Calculated properties

a (100)-oriented Ru$_2$Rh$_3$Pt$_4$ surface (C2/m) (slab thickness = 21.8 Å) was studied in PET-MAD-S 1.6 (machine-learned potential), where its E$_{surf}$ equals 2.80 J/m2.

Within vdW-DF3-opt2, B1 indium nitride is found to have a compression modulus of 168 GPa. Experimentally, InN (Fm-3m) has a bulk modulus of 170 GPa.

A neutral Co vacancy (VCo) (site 1 of 2) in NbW$_2$MoCo$_8$ (P$\bar{4}$m2) (supercell size: 24 atoms, reference: pure elements) was studied in r²SCAN, where its defect formation energy equals 1.85 eV.

Within vdW-DF-C09, the (001) surface of HfCoGe (Pnma) (10.7 Å film) is found to have a density of states within about 0.2 eV of the Fermi energy of 0.914 states/eV per atom.

Within PBEsol, a (010)-oriented ZrNbNiP surface (P2$_1$/m) (slab thickness = 8.9 Å) is found to have a WF of 3.89 eV.

Within LDA, Sb substituting for Sn (SbSn) (next to 3 Ge and 1 Sn) in Sn$_3$Ge$_3$Si$_2$ (Pm) (on 1 of 12 sublattice sites) (remark: doubtful: it includes the strain energy of another functional's geometry) is found to have a substitution energy of 0.48 eV.

Within r²SCAN, a (100)-oriented BaCaCuO$_3$ surface (C2/m) (slab thickness = 18.6 Å) is found to have an E$_{surf}$ of 0.61 J/m2.

SrCa$_3$Zn$_2$ (P4/mmm) was studied in PBEsol, where its compression modulus equals 24 GPa.

I substituting for S (IS) in Cd$_2$HgSTe$_2$ (I$\bar{4}$m2) (on 1 of 5 sublattice sites) was studied in r²SCAN, where its lattice parameter along the a axis equals 4.573 Å, its unit-cell parameter c equals 18.98 Å, its average of the 4 shortest interatomic distances from the doping site equals 3.130 Å and its volume change per atom equals 4.162 %.

Within HSE06, a (110)-oriented Hf$_4$ZrCo$_5$ surface (P4/mmm) (slab thickness = 4.4 Å) is found to have a spin polarization around the Fermi energy of -33.47 %.

Within LDA, CoAs$_2$O$_6$ (P$\bar{3}$1m) (remark: not the ground state) is found to have a maximum spin magnetic moment on a single atom of 2.606 μ_B. Experiment gives it an ordered moment of 2.66 μB (for Co, low-temperature neutron powder diffraction).

SnZrS$_3$ (Pnma) was studied in CAM-B3LYP, where its theoretical bandgap equals 4.52 eV. In experiments on it, the band gap is 1.21 eV (powder, optical measurement).